Computed values

[PBEsol] SnSi5 (space group P3m1), at 3 GPa: cell length a = 3.921 Å, c-axis lattice parameter = 9.659 Å, calculated density = 3.346 g/cm³, average nearest-neighbor distance ⟨d_NN⟩ = 2.360 Å, ⟨d_NN⟩ (Sn site, 4-fold coordination) = 2.502 Å
[LDA] ZrIr4Zn (space group F-43m): cell length a = 7.248 Å, calculated density = 16.14 g/cm³, average nearest-neighbor distance ⟨d_NN⟩ = 2.703 Å, shortest Zn–neighbor distance in the first coordination shell = 3.004 Å, largest Zn–ligand distance in the first coordination shell = 3.138 Å
[PBEsol] Hf3Ta3BC5 (space group Cm): cell length a = 13.98 Å, cell length b = 3.205 Å, c-axis lattice parameter = 6.434 Å, calculated density = 13.60 g/cm³, average nearest-neighbor distance ⟨d_NN⟩ = 2.242 Å, interaxial angle β in the conventional cell = 103.3 deg
[r2SCAN] PtNi3Al4 (space group P4/mmm): cell length a = 2.881 Å, c-axis lattice parameter = 11.94 Å, calculated density = 8.026 g/cm³, average nearest-neighbor distance ⟨d_NN⟩ = 2.506 Å, shortest Pt–neighbor distance in the first coordination shell = 2.653 Å, largest Pt–ligand distance in the first coordination shell = 3.121 Å
[r2SCAN] LaBiAl2O6 (space group R32), +2% biaxial strain in the (0001) plane: cell length a = 5.473 Å, c-axis lattice parameter = 12.93 Å, calculated density = 7.397 g/cm³, average nearest-neighbor distance ⟨d_NN⟩ = 2.035 Å, shortest Bi–neighbor distance in the first coordination shell = 2.427 Å, largest Bi–ligand distance in the first coordination shell = 2.427 Å
[PBEsol] Sc2GaAlO6 (space group P-6m2), -3.6% biaxial strain in the (0001) plane: cell length a = 3.137 Å, c-axis lattice parameter = 12.00 Å, calculated density = 4.588 g/cm³, average nearest-neighbor distance ⟨d_NN⟩ = 1.923 Å, shortest O–neighbor distance in the first coordination shell = 1.811 Å, largest O–ligand distance in the first coordination shell = 2.095 Å
[PBE] Heusler MnCo2Si: cell length a = 5.626 Å, calculated density = 7.492 g/cm³, average nearest-neighbor distance ⟨d_NN⟩ = 2.436 Å; vs experiment: a = 5.654 Å (L21, 298 K)
[r2SCAN] Chevrel-phase BaMo6S8, -1.5% biaxial strain in the (0001) plane: cell length a = 9.227 Å, c-axis lattice parameter = 11.92 Å, calculated density = 5.496 g/cm³, average nearest-neighbor distance ⟨d_NN⟩ = 2.454 Å, shortest Ba–neighbor distance in the first coordination shell = 3.017 Å, largest Ba–ligand distance in the first coordination shell = 3.193 Å; vs experiment: unstrained BaMo6S8 (R-3): a = 9.277, c = 11.793 Å (177 K, diffraction)
[PBE] barium metatitanate (space group Amm2), +0.5% biaxial strain in the (001) plane: cell length a = 4.002 Å, cell length b = 5.837 Å, c-axis lattice parameter = 5.845 Å, calculated density = 5.672 g/cm³, average nearest-neighbor distance ⟨d_NN⟩ = 2.070 Å, shortest O–neighbor distance in the first coordination shell = 1.849 Å; vs experiment: BaTiO3 (Amm2): a = 3.981, b = 5.671, c = 5.69 Å (diffraction, on the paper's own axes); unstrained BaTiO3 (P4mm): density = 5800 kg/m³, or 5.8 g/cm³ (literature input to plate model)
[PBEsol] Sr2RuSnO6 (space group C2/m), +0.5% uniaxial strain along [100]: cell length a = 9.771 Å, cell length b = 5.599 Å, c-axis lattice parameter = 5.710 Å, calculated density = 6.419 g/cm³, average nearest-neighbor distance ⟨d_NN⟩ = 2.095 Å, shortest Sn–neighbor distance in the first coordination shell = 2.062 Å
[PBEsol] NaMo6Se8 (space group R-3), -2.4% biaxial strain in the (0001) plane: cell length a = 9.247 Å, c-axis lattice parameter = 11.89 Å, calculated density = 6.964 g/cm³, average nearest-neighbor distance ⟨d_NN⟩ = 2.538 Å, shortest Mo–neighbor distance in the first coordination shell = 2.504 Å, largest Mo–ligand distance in the first coordination shell = 2.758 Å; vs experiment: unstrained NaMo6Se8 (R-3): a = 9.572, c = 11.716 Å (300 K, diffraction)
[PBEsol] Ta2W2MoN5 (space group C2): cell length a = 6.402 Å, cell length b = 4.989 Å, c-axis lattice parameter = 6.435 Å, calculated density = 14.47 g/cm³, average nearest-neighbor distance ⟨d_NN⟩ = 2.176 Å, interaxial angle β in the conventional cell = 90.12 deg
[PBE] SrMnPb2 (space group I4/mmm) (remark: not the ground state): cell length a = 4.654 Å, c-axis lattice parameter = 22.41 Å, calculated density = 7.621 g/cm³, average nearest-neighbor distance ⟨d_NN⟩ = 3.102 Å
[PBEsol] beta-Si3N4 (space group P63/m), -1.5% uniaxial strain along [0001]: cell length a = 7.670 Å, c-axis lattice parameter = 2.875 Å, calculated density = 3.180 g/cm³, average nearest-neighbor distance ⟨d_NN⟩ = 1.735 Å, shortest Si–neighbor distance in the first coordination shell = 1.735 Å, largest Si–ligand distance in the first coordination shell = 1.745 Å; vs experiment: unstrained Si3N4 (β, P63/m): a = 7.603, c = 2.909 Å, density = 3.1 g/cm³ (ceramic, hot-pressed)
[PBEsol] Ag4In (space group P-6m2), +2.4% biaxial strain in the (0001) plane: cell length a = 3.059 Å, c-axis lattice parameter = 22.72 Å, calculated density = 9.854 g/cm³, average nearest-neighbor distance ⟨d_NN⟩ = 2.866 Å, shortest Ag–neighbor distance in the first coordination shell = 2.833 Å, largest Ag–ligand distance in the first coordination shell = 3.059 Å
[PBE] Tm2RuCo2Ga9 (space group Cmcm): cell length a = 12.63 Å, cell length b = 7.508 Å, c-axis lattice parameter = 9.461 Å